Computed values

1. orthorhombic GaZrP₂F [Amm2, No. 38]: PBEsol calculated electronic band gap 0.00 eV
2. ZrPtGe [F-43m], (110) surface, 10.8 Å film: HSE06@PBE calculated electronic band gap 0.33 eV
3. Hf4Sn2SiGeO16 [P-4m2]: HSE06@PBE calculated electronic band gap 4.98 eV
4. orthorhombic Ga₂AlPAs₂ (010) [Imm2, No. 44], t_film = 8.0 Å: SCAN calculated electronic band gap 1.33 eV
5. orthorhombic Pt₂GeSi (010) [Pmn2₁, No. 31], t_film = 11.6 Å: AM05 calculated electronic band gap 0.00 eV
6. 2H-GaP: PBEsol calculated electronic band gap 1.41 eV; vs measured: GaP (P63mc): band gap = 2.19 eV (nanostructure, film, 10 K, photoluminescence excitation)
7. Y3NbO7 [Cmcm]: PBE calculated electronic band gap 2.77 eV
8. příbramite (CuSbSe₂) [Pnma, No. 62], (010) surface, t_film = 4.0 Å: r2SCAN calculated electronic band gap 0.73 eV; vs measured: CuSbSe2 (orthorhombic, Pnma): optical gap = 1.05 eV (single crystal, solvothermally grown)
9. MnPt₃ intermetallic, film, in (111) orientation,, ≈9 Å thick, Mn → Ta substitution at the outermost Mn sites: r2SCAN calculated electronic band gap 0.00 eV
10. rutile VO₂ (100) [P4₂/mnm, No. 136], t_film = 6.8 Å: LDA calculated electronic band gap 0.00 eV; vs measured: bulk VO2 (phase not stated): optical gap = 0.6 eV (semiconducting low-temperature phase, approximate, gradual absorption edge, optical absorption)
11. trigonal MoSeTe [P3̄m1, No. 164], two-dimensional crystal, 2L: HSE06@PBE calculated electronic band gap 1.49 eV
12. alpha-SnSe: PBE calculated electronic band gap 0.53 eV; vs measured: band gap = 0.9 eV (approximate)